DFT-PBEsol run on Co5Al4Sn [P4/mmm] finished: average volume per atom = 12 Å^3/atom
DFT-PBEsol run on NaErPoTe [R-3m] (remark: not the ground state) finished: net magnetization = 0.7 μB/atom
DFT-r2SCAN run on Sc2VPO8 [I-4m2] finished: theoretical density = 3.710 g/cm^3, mean NN distance = 1.711 Å, lattice constant a = 6.710 Å, lattice parameter c = 5.960 Å, average distance d_avg from V to the 4 nearest atoms = 1.700 Å, average distance d_avg from P to the 4 nearest atoms = 1.541 Å
DFT-r2SCAN run on Ba2LaNbO6 [I4/m], -1.6% strain applied along the [100] axis finished: softest optical mode frequency at q = 0 (negative if unstable) = -48.92 cm^-1
HSEsol run on HfTiCu4In2 [P4/mmm] finished: electronic density of states near the Fermi level (within about 0.2 eV) = 0.345 states/eV per atom
DFT-PBEsol run on TiPt2Ni [I-4m2] finished: formation energy per atom = -0.7 eV/atom
DFT-HSE06 run on cubic BN, +1.5% [110]/[001] shear strain (remark: without LO-TO splitting) finished: maximum zone-center phonon frequency (no LO-TO splitting) = 1103 cm^-1; vs lab value: unstrained BN (zinc blende (cubic), F-43m): highest zone-centre phonon 1056 cm⁻¹ (Raman scattering)
DFT-HSE06 run on AgAl7 [P2/m] finished: average volume per atom = 16 Å^3/atom
r2SCAN0 run on Cd4MnSe2Te3 [Imm2] (remark: not the ground state) finished: average volume per atom = 32 Å^3/atom
DFT-r2SCAN run on Ru4As6BiP [Cm] finished: average distance d_avg from P to the 4 nearest atoms = 2.451 Å, average distance d_avg from Bi to the 4 nearest atoms = 2.636 Å
DFT-HSE06 run on ordered Zn0.5Hg0.5Te [P3m1], biaxial ε∥ = +1.5%, (11-20) plane finished: calculated Eg (direct) = 0.547 eV, E(ε) − E(0) = 3.295 meV/atom, mean in-plane stress (negative in compression) = 1.153 GPa
DFT-r2SCAN run on Pb2CdS3 [Immm] finished: average volume per atom = 25 Å^3/atom
DFT-PBEsol run on MnPt5 [Cmmm], biaxial ε∥ = -1%, (010) plane (remark: without LO-TO splitting) finished: maximum zone-center phonon frequency (no LO-TO splitting) = 220 cm^-1
MACE-MPA-0+D3(BJ) (machine-learned potential) run on Cu2CdSiS4 [I-42m] finished: formation energy per atom = -0.6 eV/atom
DFT-PBEsol run on ScMnPb [P6_3/mmc] finished: softest optical mode frequency at q = 0 (negative if unstable) = 67.06 cm^-1
DFT-PBEsol run on CuNi4Zn5 [P4/mmm] (remark: without LO-TO splitting) finished: maximum zone-center phonon frequency (no LO-TO splitting) = 266 cm^-1
PET-OMAD-S (machine-learned potential) run on In3NAsSb [Cm] finished: average volume per atom = 25 Å^3/atom
PET-OMat-S (machine-learned potential) run on Pb3SSeTe [P3m1] (remark: doubtful: it relaxed to a cell whose proportions differ from the given one's by over 8%; without LO-TO splitting) finished: maximum zone-center phonon frequency (no LO-TO splitting) = 193 cm^-1
PET-OMat-S (machine-learned potential) run on rock-salt TaC, biaxial ε∥ = -0.5%, (110) plane finished: E(ε) − E(0) = 1.033 meV/atom, mean in-plane stress (negative in compression) = -3.002 GPa
DFT-HSE06 run on SnCdS2 [Pm], on the lattice of SnGeS2 finished: calculated band gap = 1.0 eV
TPSS run on gray tin (Sn), +2.25% [110]/[001] shear strain finished: calculated band gap = 0.0 eV; vs lab value: unstrained Sn (Fd-3m): band gap 0 eV (at an unstated temperature)
DFT-r2SCAN run on ZrPtNi4 [F-43m] finished: average volume per atom = 13 Å^3/atom
DFT-r2SCAN run on Hf2SnPbO8 [C2] finished: average volume per atom = 12 Å^3/atom
RS-DDH run on wurtzite AlAs [P63mc], +2.4% uniaxial strain along [0001], other dimensions held finished: calculated Eg (direct) = 2.361 eV; vs lab value: unstrained AlAs (zinc blende, F-43m): smallest direct gap 2.9 eV (photoresponse of surface barrier contact)
DFT (LDA) run on CuVN2 [R-3m] finished: electronic density of states near the Fermi level (within about 0.2 eV) = 0.447 states/eV per atom, ⟨vF⟩ = 2.330 10⁵ m/s
DFT (LDA) run on BAl2P2As [P3m1] finished: calculated band gap = 0.5 eV
DFT-r2SCAN run on Au3Ga2B [Pmm2] finished: electronic density of states near the Fermi level (within about 0.2 eV) = 0.281 states/eV per atom, Drude plasma energy ħω_p averaged over directions = 6.045 eV, product of resistivity and electron mean free path, averaged over directions = 13.17 10⁻¹⁶ Ω m²
DFT-HSE06 run on HfTi2Mo [Immm], on the lattice of HfTi2Cr finished: softest optical mode frequency at q = 0 (negative if unstable) = 109.0 cm^-1
r2SCAN+SOC run on W3NbC4 [Amm2] finished: average volume per atom = 11 Å^3/atom
DFT-PBEsol run on Cu2SnS3 [Cc], -1% uniaxial strain along [001] finished: lattice constant a = 6.586 Å, b lattice parameter = 11.46 Å, lattice parameter c = 6.549 Å, theoretical density = 4.864 g/cm^3, mean NN distance = 2.291 Å, smallest first-neighbour distance of sulfur = 2.260 Å; vs lab value: Cu2SnS3 (Cc): a = 6.66, b = 11.54, c = 6.66 Å (powder, XRD, on the paper's own axes); unstrained Cu2SnS3 (monoclinic, Cc): density 4.708 g/cm³ (single crystal, X-ray density)
HISS run on La2Zn2I [P-6m2] finished: calculated band gap = 0.0 eV
DFT-HSE06 run on ordered In0.75Al0.25P [R3m], at the lattice parameters of In3AlAs4 finished: mean NN distance = 2.563 Å, average distance from the P site to its 4 nearest neighbors = 2.600 Å